According to HSE06, TiRh2NiB (space group P4/mmm) has a polycrystalline transverse sound velocity of 3.016 km/s and an elastic Debye temperature θD of 433.6 K.
At the rVV10 level, CsMnAs (space group P4/nmm) (remark: not the ground state) shows a volumetric mass density of 4.612 g/cc, a mean nearest-neighbor separation of 2.808 angstrom, a cell length a of 3.957 angstrom, a cell length c of 12.08 angstrom and a ⟨d⟩ from the Cs site to its 12 NNs of 3.882 angstrom. In experiments on it, a = 4.417 Å (powder, 10 K, neutron diffraction).
According to r2SCAN, Ca4As2BrI (space group R-3m) (+1.5% shear, axes [11-20] and [1-100]) has a mean nearest-neighbor separation of 2.995 angstrom, a d_min(I–first shell) of 3.388 angstrom and a longest I bond length in the first coordination shell of 3.413 angstrom.
According to AM05, Ga2Se2Te (space group I41md) (under uniaxial strain of -0.5% in the [001] direction) has a volume of 28.9 A^3/atom. Experimentally, unstrained Ga2Se2Te (I41md) has a volume of 28.26 Å³/atom (diffraction).
According to PBEsol, Mg2AgZn2Hg (space group C2/m) ((001)-plane biaxial strain: +2.25%) (remark: without LO-TO splitting) has a highest-frequency Γ mode without LO–TO splitting of 239 cm-1.
According to r2SCAN+rVV10, BaSr2NiSi2O8 (space group P-3m1) has a ΔHf of -3.03 eV atom⁻¹.
According to PET-OMat-S (machine-learned potential), Hf3ScPd2Au6 (space group I4mm) has a polycrystalline transverse sound velocity of 1.910 km/s and an elastic Debye temperature θD of 242.4 K.
At the MACE-MPA-0 (machine-learned potential) level, AgSbAs2 (space group I-42d) shows a Hill shear modulus of 11.03 GPa, an aggregate Young's modulus Y (VRH) of 30.92 GPa, a c11 of 62.77 GPa, a c12 of 49.88 GPa, a c13 of 46.17 GPa and a c33 of 63.65 GPa.